Computed values

According to rVV10, ReNb₂ZrS₈ (space group P3m1, #156) has a formation energy of -1.03 eV per atom.

At the HSE06 hybrid DFT level, Zn₃HgSeTe₃ (space group Amm2, #38) shows a formation energy of -0.54 eV per atom.

According to r2SCAN meta-GGA, VAg₃Te₄ (space group P4̄3m, #215) (under biaxial strain of -2% in the (110) plane) has a lowest optical phonon frequency at Γ (imaginary shown as negative) of 32.45 cm⁻¹.

At the HSE06 hybrid DFT level, Ni₅Mn (space group Cmmm, #65) (remark: without LO-TO splitting) shows a highest optical phonon frequency at Γ of 276 cm⁻¹.

At the r2SCAN meta-GGA level, β-SrGeP₂O₈ (uniaxial [010] strain of +0.5%) shows a unit cell dimension a of 7.834 angstrom, a b-axis lattice constant of 5.116 angstrom, a cell parameter along the c axis of 7.337 angstrom, a D_calc of 3.966 g cm⁻³, a mean NN distance of 1.644 angstrom and a minimum first-shell coordination distance d_min of Ge of 1.826 angstrom.

According to HSE06 hybrid DFT, NiSn4 (space group I4/mmm) has a lowest optical phonon frequency at Γ (imaginary shown as negative) of 25.49 cm⁻¹.

According to MS-B86bl, L12 TiCo3 (space group Pm-3m) (-2.4% biaxial strain in the (110) plane) (remark: doubtful) has a magnetic moment per atom of 0.69 μB/atom.

At the MACE-MPA-0 (machine-learned potential) level, TiIn₂ZnO₆ (space group R3, #146) shows a volume per atom of 12.4 Å³ per atom.

At the HSE06 hybrid DFT level, Al₆CuTi (space group Cmmm, #65) shows an electronic DOS in a window of about ±0.2 eV centered on the Fermi energy of 0.558 states/eV per atom.

At the MACE-MPA-0 (machine-learned potential) level, Hf2N (space group P-3m1) shows a formation energy of -1.29 eV per atom.

According to HISS, Al₆PAs₄Sb (space group P3m1, #156) has a volume per atom of 23.2 Å³ per atom.

According to MGGAC, Cd3SnTe4 (space group I-42m) has a calculated E_g (direct) of 1.762 eV.

At the r2SCAN meta-GGA level, Sn₃Pb₃S₂Se₄ (space group P3̄m1, #164) (uniaxial [11̄00] strain of +1.5%) shows a ⟨ε_⊥⟩ of -0.455 %.

According to r2SCAN meta-GGA, Al4AsSb3 (space group Pmm2) has a volume per atom of 27.7 Å³ per atom.

According to PET-OMat-S (machine-learned potential), GaCuMg₄ (space group I422, #97) has a formation energy of -0.12 eV per atom.

According to DFT (PBEsol), PtRhTa (space group P6₃/mmc, #194) has an ab-plane ρ × λ of 26.93 10⁻¹⁶ Ω m², a c-axis resistivity–mean free path product of 25.18 10⁻¹⁶ Ω m², a Poisson's ratio (Voigt–Reuss–Hill average) of 0.368, a polycrystalline longitudinal sound velocity of 4.707 km s⁻¹, a shear sound speed (polycrystalline) of 2.151 km s⁻¹ and a Debye temperature (elastic) of 290.6 K.

According to HSE06 hybrid DFT, L21 SnCo₂Hf has a magnetic moment per atom of 0.52 μB/atom. When SnCo2Hf (Fm-3m) is measured, the saturation moment per atom is 0.393 μB (Heusler).

According to BEEF-vdW, Ti₂Nb₂GeSi (space group P4mm, #99) has a volume per atom of 16.2 Å³ per atom.

At the PBEsol+D3 level, GaBP2 (space group Cm) shows a volume per atom of 15.4 Å³ per atom.

At the DFT-LDA level, Ga₂Li₂SeTe₃ (space group C2, #5) shows a hole effective mass (harmonic mean over directions) of 0.328 m_0.

According to DFT (PBEsol), Mo₂GeSn (space group R3̄m, #166) has a volume per atom of 21.5 Å³ per atom.

According to PET-OMAD-S (machine-learned potential), Rb2Te5 (space group C2/m) has a G_VRH of 9.64 GPa, an aggregate Young's modulus Y (VRH) of 24.53 GPa, a Poisson's ratio (Voigt–Reuss–Hill average) of 0.272, a polycrystalline longitudinal sound velocity of 2.450 km s⁻¹, a shear sound speed (polycrystalline) of 1.371 km s⁻¹ and a Debye temperature (elastic) of 135.9 K.

According to PET-MAD-S 1.6 (machine-learned potential), Cs₄SiCN₄ (space group C2/m, #12) has a lowest optical phonon frequency at Γ (imaginary shown as negative) of 38.23 cm⁻¹.

At the HSE06+D3 level, ZrSe₂Br₂ (space group C2/m, #12) (under biaxial strain of -2.4% in the (001) plane) shows a lowest optical phonon frequency at Γ (imaginary shown as negative) of 57.22 cm⁻¹.

At the DFT-LDA level, HfZrSn (space group P4/nmm) shows an electronic DOS in a window of about ±0.2 eV centered on the Fermi energy of 0.760 states/eV per atom.

At the DFT (PBEsol) level, CuInTe2 (space group I-42d) (+3.6% shear strain between [110] and [001]) (remark: doubtful: the gap is so narrow that the bands may be crossed or inverted) shows a calculated E_g (direct) of 0.065 eV. When unstrained CuInTe2 (I-42d) is measured, the band gap is 1.06 eV.

According to HSEsol, Sn₅GeSi₄C₂ (space group Cm, #8) (under biaxial strain of +1% in the (001) plane) has a volume per atom of 21.4 Å³ per atom.

According to HSE06 hybrid DFT, Y₂ScP (space group R3̄m, #166) has an electronic DOS in a window of about ±0.2 eV centered on the Fermi energy of 1.007 states/eV per atom and a mean Fermi velocity ⟨v_F⟩ of 2.336 10⁵ m/s.

At the optPBE-vdW level, CdZnSSe (space group Pmm2) (+1.2% biaxial strain in the (001) plane) shows a calculated E_g (direct) of 0.825 eV. Experiment gives Cd0.5Zn0.5S0.5Se0.5 (wurtzite, P63mc) a band gap of 2.43 eV (film, 300 K, optical transmission).

At the DFT-LDA level, Al₃BP₄ (space group P4̄m2, #115) shows a volume per atom of 17.7 Å³ per atom.

According to HSE06 hybrid DFT, HgSb₂Te₂Cl₂ (space group C2/m, #12) has a calculated E_g (direct) of 1.052 eV.

At the HSE12s+SOC level, Cd₅Hg₃S₈ (space group R3m, #160) shows a calculated E_g (direct) of 1.343 eV.